First-principles data

At the HSE06 level, Li₆NI₃ in Fm3̄m shows a computed least direct gap of 3.68 eV.
According to r2SCAN, Ca₂Pt₂O₅ in P2₁/c has a volume of 12.5 Å³ per atom.
According to r2SCAN, MoMn₂C in Cmcm has a shear modulus of 96 GPa and a Young's modulus of 242 GPa.
At the r²SCAN+U level, Cr₃Ti₅O₁₆ in Cm shows a formation energy of -2.80 eV per atom.
At the r²SCAN+rVV10 level, Cr₂InAs₃ in P3m1 shows a formation energy of -0.29 eV per atom.
According to PBEsol+DMFT at 600 K with a fixed double counting, paramagnetic, CoPd11Si6 in Amm2 (double counting: fixed, bands: pbesol, kelvin: 600) has a paramagnet's gap by DMFT of 0.0 eV, a mass enhancement by DMFT of 1.81, an electronic heat capacity coefficient γ by DMFT, per formula unit of 31.0 mJ/(mol K²), a paramagnet's largest lasting local moment along one axis by DMFT of 0.78 μB and a largest instantaneous local moment along one axis by DMFT of 1.52 μB.
According to r²SCAN+U, MnCrVO₆ in Pc has a largest atomic moment of 2.52 μB and a magnetisation of 0.00 T.
At the r2SCAN level, La₂NbO₅ in P4₂/m shows a net magnetic moment of 0.00 μB per atom.
According to r2SCAN, SrAlO₂F in C222₁ has a volume of 14.1 Å³ per atom.
According to r²SCAN+rVV10, Sn2MoO4 in P21/c has a net magnetic moment of 0.00 μB per atom.
At the r2SCAN level, MoFeSi in Ama2 shows a formation energy of -0.34 eV per atom.
At the r²SCAN+U level, TiNb2O5 in Cc shows a formation energy of -2.91 eV per atom.
At the r2SCAN level, Hf₂IrAuGe₂ in P2₁/m shows a density of 14.42 g/cm³, an energy above competing phases of 9 meV/atom, a cohesive energy of 5.88 eV/atom and a states at Fermi level of 0.13 per eV per atom.
According to r²SCAN+rVV10, ZnNi₃S₄ in R3̄m has a net magnetic moment of 0.00 μB per atom.
According to r2SCAN, Cu₂Mo₂O₅ in Pmma has a volume of 12.7 Å³ per atom.
At the r2SCAN level, LaCoHf₂N₄ in P2/c (ISPIN = 1) shows a density of 10.06 g/cm³, a cohesive energy of 6.22 eV/atom and a states at Fermi level of 0.212 per eV per atom.
As measured, BaFe2O4 (Cmc21) has an ordered moment of 3.74 μB (gamma, stuffed tridymite, orthorhombic Cmc2_1, for Fe, 300 K, neutron powder diffraction). According to HSE06, BaFe₂O₄ in Cmc2₁ has a largest atomic moment of 3.70 μB, a magnetisation of 0.00 T and a lead of parallel spins over the best other order of -307 meV per magnetic atom.
At the r2SCAN level, YRhB₂O₆ in P1̄ shows a volume of 9.8 Å³ per atom.
Experiment gives BiFeO3 (perovskite) a saturation moment per atom of 0.01 μB (in a saturating field, 5 K, weak ferromagnetism of canted antiferromagnet, epitaxial film, SQUID magnetometry). At the r²SCAN+U level, BiFeO3 in P4mm shows a net magnetic moment of 0.00 μB per atom.
According to HSE06, K₂PtO₄ in I4/mmm has a computed band gap of 1.03 eV.
According to r²SCAN+U, Cu2FeSc2RhO7 in R3m has a density of 5.19 g/cm³ and an energy above competing phases of 32 meV/atom.
At the r2SCAN level, Ga2Ge7 in P-3m1 shows an energy above competing phases of 22 meV/atom and a states at Fermi level of 0.10 per eV per atom.
At the r²SCAN+rVV10 level, MgSn₂Sb₂ in I4₁/amd shows a volume of 34.5 Å³ per atom.
According to r2SCAN, V2NiH6 in C2/m has a shear modulus of 41 GPa and a Young's modulus of 112 GPa.
At the r²SCAN+rVV10 level, ErYSeO₆ in P312 (remark: 4f moments left out) shows a net magnetic moment of 0.00 μB per atom.
According to HSE06+D3, C₂O₄N₄S₃ in C2/c has a formation energy of 0.26 eV per atom.
At the r2SCAN level, Si₃B₄ in Cmcm shows a net magnetic moment of 0.00 μB per atom.
According to r2SCAN, SrGe4 in R-3m has a formation energy of -0.29 eV per atom.
According to r2SCAN, Ti₂Ta₄VCr₁₁ in P3̄m1 has a formation energy of 0.02 eV per atom.
According to r2SCAN, thiospinel MgTi₂S₄ (remark: the magnetic order is undecided) has a largest atomic moment of 0.80 μB, a magnetisation of 0.17 T, a size of the spin polarisation at Fermi level of 100 % and a lead of parallel spins over the best other order of 2 meV per magnetic atom.
According to r²SCAN+U, Cu₃Al₂CrO₆ in C2/m has a computed least direct gap of 2.64 eV.
When CoPt (P4/mmm) is measured, the density is 15.5 g/cm³ (equiatomic permanent-magnet alloy). At the r2SCAN level, Bh CoPt in P6̄m2 shows a density of 15.78 g/cm³, an energy above competing phases of 92 meV/atom, a cohesive energy of 5.25 eV/atom and a states at Fermi level of 0.85 per eV per atom.